Computed values

| Formula | Symmetry | System | experiment | Theory | Remark | Result |
|---|---|---|---|---|---|---|
| L12 Rh3Ti | - | - | band gap 0 eV (a metal, no gap) | BEEF-vdW | - | theoretical E_g 0.0 eV |
| VPdS2 | R-3m | - | - | r2SCAN | - | theoretical E_g 0.0 eV |
| MgO3Zn2 | Pmn2_1 | - | MgO3Zn2 (alloy, P63mc): band gap 3.99 eV (film, optical transmission) | DD-PBE0 | - | theoretical smallest valence-to-conduction band gap at the same k-point 3.842 eV |
| CdZn2In2O6 | R3m | at 10 GPa | - | PBEsol | - | softest optical mode frequency at q = 0 (negative if unstable) 29.19 cm⁻¹ |
| AgCu3Ni | Imm2 | - | - | MS1 | - | N(E) within ~0.2 eV of E_F 0.454 states/eV per atom |
| K2AgNbO4 | I-4 | - | - | LDA | doubtful: it includes the strain energy of another functional's geometry | formation energy -2.1 eV per atom |
| BaO6SnTe | P-6c2 | - | - | SevenNet-l3i5 (machine-learned potential) | - | formation energy -1.8 eV per atom |
| Al4As4GaInP2 | Cm | in the unit cell of InGaAl4P2Sb4 | - | HISS+SOC | - | theoretical smallest valence-to-conduction band gap at the same k-point 1.625 eV |
| PbSe4Sn3 | Cmmm | - | - | r2SCAN | - | mean atomic volume 28 Å3/atom |
| Cu3AsSe4 | P-43m | at 1 GPa | Cu3AsSe4 (I-42m) at ambient pressure: density 5.74 g/cm³ (298 K, pycnometric) | r2SCAN | - | a-axis length 5.531 Å; mass density 5.708 g/cm^3; average nearest-neighbor distance ⟨d_NN⟩ 2.383 Å; minimum first-shell distance around Se 2.370 Å; d_max from Se to its first coordination shell 2.472 Å; change in cell volume -1.423 % |
| AlPS2Se2 | P1 | - | - | PBEsol | - | Θ_D (elastic) 243.6 K |
| K2CuIrH6 | P-3m1 | - | - | GW (G0W0 from r²SCAN) | - | theoretical smallest valence-to-conduction band gap at the same k-point 3.316 eV |
| CdGa2Pt2 | P-3m1 | - | - | PBEsol | - | N(E) within ~0.2 eV of E_F 0.356 states/eV per atom |
| CrN3TiW | P3m1 | - | - | PBEsol | - | N(E) within ~0.2 eV of E_F 0.429 states/eV per atom; VRH shear modulus G 220.8 GPa; modulus of elasticity (Hill average) 545.6 GPa; elastic stiffness c11 646.6 GPa; elastic stiffness c12 180.0 GPa; elastic stiffness c13 170.3 GPa |
| Pd3Nb2O8 | P-1 | on the lattice of Cu3Nb2O8 | - | BEEF-vdW | - | N(E) within ~0.4 eV of E_F 0.281 states/eV per atom |
| AgNaTe | Cmme | - | - | LDA | - | formation energy -0.3 eV per atom |
| Fe2GaTi3 | P4/mmm | - | - | MACE-MPA-0 (machine-learned potential) | without LO-TO splitting | top zone-centre optical mode 306 cm⁻¹ |
| MgHg2ZnTe4 | Pmm2 | - | - | r²SCAN+rVV10+SOC | - | harmonic mean of the directional hole effective masses 0.115 mₑ |
| GePtSiZr | Pmn2_1 | - | - | PET-OMat-S (machine-learned potential) | - | VRH shear modulus G 35.95 GPa; modulus of elasticity (Hill average) 97.08 GPa; Poisson's ratio from the Hill-averaged bulk and shear moduli 0.350; speed of sound (longitudinal, polycrystalline) 4.111 km/s; polycrystalline shear wave velocity 1.972 km/s; Θ_D (elastic) 254.9 K |
| InIrMgZr | F-43m | +3% (001) biaxial strain | - | r2SCAN | - | softest optical mode frequency at q = 0 (negative if unstable) 119.4 cm⁻¹ |
| Ca5OSb2Te | P4/mmm | - | - | HSE06 | - | formation energy -1.7 eV per atom |
| Co3GaSc2 | R-3m | -1% [1-100] uniaxial strain | - | HSE06 | without LO-TO splitting | top zone-centre optical mode 365 cm⁻¹ |
| ordered In0.25Al0.25Ga0.5P0.75As0.25 | Pm | - | - | HSE06 | - | mean separation ⟨d⟩ between gallium and its 4 closest neighbors 2.416 Å; mean separation ⟨d⟩ between aluminum and its 4 closest neighbors 2.402 Å |
| Mn2P | I4/mcm | - | - | LDA | - | N(E) within ~0.2 eV of E_F 1.162 states/eV per atom |